Computed values

| Crystal | Symmetry | Case | experiment | Functional | Remark | Result |
|---|---|---|---|---|---|---|
| GaSeS | P1 | - | - | HISS | - | calculated direct band gap 2.115 eV; directional harmonic mean hole mass ⟨1/m_h*⟩⁻¹ 0.941 m₀ |
| CBr4 | I-42m, #121 | - | CBr4 (C2/c): density 3.42 g/cm³ | HSE06+D3 | - | ρ 3.288 g/cm3; mean distance to the closest neighbouring atom 1.931 Å; cell parameter a 6.002 Å; lattice constant c 9.299 Å; d_avg (Br site to first-shell neighbours) 1.931 Å |
| CrB3 | R-3m | - | - | SCAN | - | density of states within about 0.2 eV of the Fermi energy 0.336 states/eV per atom |
| ordered PbS0.25Se0.5Te0.25 | P4/mmm, #123 | - | - | r2SCAN meta-GGA | - | θ_D from elastic constants 199.4 K |
| USnO4 | I4_1/amd, #141 | - | - | GGA-PBEsol | doubtful: the gap is so narrow that the bands may be inverted | m_e* 6.66 m₀ |
| CrCo | Pnma, #62 | at 10 GPa | - | optB86b-vdW | - | density of states within about 0.2 eV of the Fermi energy 1.138 states/eV per atom |
| Ta5Fe | P4/mmm, #123 | - | - | MACE-MPA-0 (machine-learned potential) | - | Hill-averaged shear modulus G_H 54.43 GPa; E_VRH 151.2 GPa; elastic constant C11 306.3 GPa; elastic constant C12 209.2 GPa; elastic constant C13 176.4 GPa; elastic constant C33 302.4 GPa |
| Ag3InSe2 | R32, #155 | using the Ag3AuSe2 cell parameters | - | r2SCAN-L | - | calculated band-gap energy 0.00 eV |
| Ta6S | P-1, #2 | - | - | r2SCAN+SOC | doubtful: it includes the strain energy of another functional's geometry | enthalpy of formation -0.33 eV atom⁻¹ |
| Hf5Bi4 | I4/m | - | - | HSE12s | - | density of states within about 0.2 eV of the Fermi energy 0.818 states/eV per atom |
| ordered PdNiGe0.5Si0.5 | P4mm, #99 | - | - | BEEF-vdW | - | density of states within about 0.2 eV of the Fermi energy 0.175 states/eV per atom |
| CaCr2S4 | P2/m, #10 | 120° spin spiral | - | HSE06 hybrid DFT | - | maximum spin magnetic moment on a single atom 3.058 μ_B; energy relative to the ferromagnetically initialized state -0.843 meV per Cr atom |
| AgCd2GaS4 | Pmn21 | -3% biaxial strain in the (001) plane | unstrained AgCd2GaS4 (Pmn21): band gap 2.28 eV (single crystal, 297 K, optical absorption edge) | DD-RSH-CAM | - | calculated band-gap energy 2.54 eV |
| cubic KTaO3 | - | under +2.25% shear between [110] and [001] | unstrained KTaO3 (Pm-3m): smallest direct gap 4.15 eV (295 K, spectroscopic ellipsometry) | HSE06 hybrid DFT | - | calculated direct band gap 4.072 eV; E(ε) − E(0) 2.213 meV per atom; shear stress τ 2.477 GPa |
| CoRu2Sb | Fm-3m, #225 | - | - | r2SCAN meta-GGA | without LO-TO splitting | ω_max(Γ) 218 cm^-1 |
| Mg4SiGeO8 | F-43m | - | - | HSE06 hybrid DFT | - | cell parameter a 8.153 Å; ρ 3.994 g/cm3; mean distance to the closest neighbouring atom 1.810 Å; shortest Si nearest-neighbour distance 1.671 Å; maximum distance from Si to its first-shell neighbors 1.671 Å |
| NbHf2Se2Te4 | P3m1, #156 | - | - | r2SCAN meta-GGA | - | density of states within about 0.2 eV of the Fermi energy 0.544 states/eV per atom |
| TaNbC2 | P2/m | P4/mmm order | - | r2SCAN meta-GGA | - | density of states within about 0.4 eV of the Fermi energy 0.327 states/eV per atom; energy relative to the P2/m ordering 2.617 meV per atom |
| wolframite-type MgWO4 | P2/c | +0.75% uniaxial strain along [100] | unstrained MgWO4 (wolframite, P2/c): band gap 4.06 eV (direct, optical absorption) | GGA-PBEsol | - | calculated direct band gap 3.431 eV |
| Ag2GaAsSe4 | I-4, #82 | - | - | SCAN+rVV10 | - | directional harmonic mean hole mass ⟨1/m_h*⟩⁻¹ 0.628 m₀; median photon energy of the optical transitions 3.196 eV |
| FeV2TeS5 | Cm, #8 | - | - | vdW-DF2 | doubtful: it includes the strain energy of another functional's geometry | enthalpy of formation -0.58 eV atom⁻¹ |
| ordered Sc0.5In0.25Ga0.25N | Ima2, #46 | at 2.5 GPa | - | HSE06 hybrid DFT | - | cell parameter a 6.729 Å; b 6.751 Å; lattice constant c 9.645 Å; ρ 5.010 g/cm3; mean distance to the closest neighbouring atom 2.024 Å; shortest Ga nearest-neighbour distance 1.970 Å |
| RhAg6 | I4/mmm, #139 | - | - | r2SCAN meta-GGA | - | density of states within about 0.2 eV of the Fermi energy 0.465 states/eV per atom; spin polarization P close to the Fermi level -39.52 %; maximum spin magnetic moment on a single atom 0.756 μ_B |
| ordered Rb0.5K0.5Co2Te2 | C2/m, #12 | AFM, alternating (110) planes | - | DFT-LDA | doubtful: it includes the strain energy of another functional's geometry | energy relative to the ferromagnetically initialized state -13.16 meV per Co atom |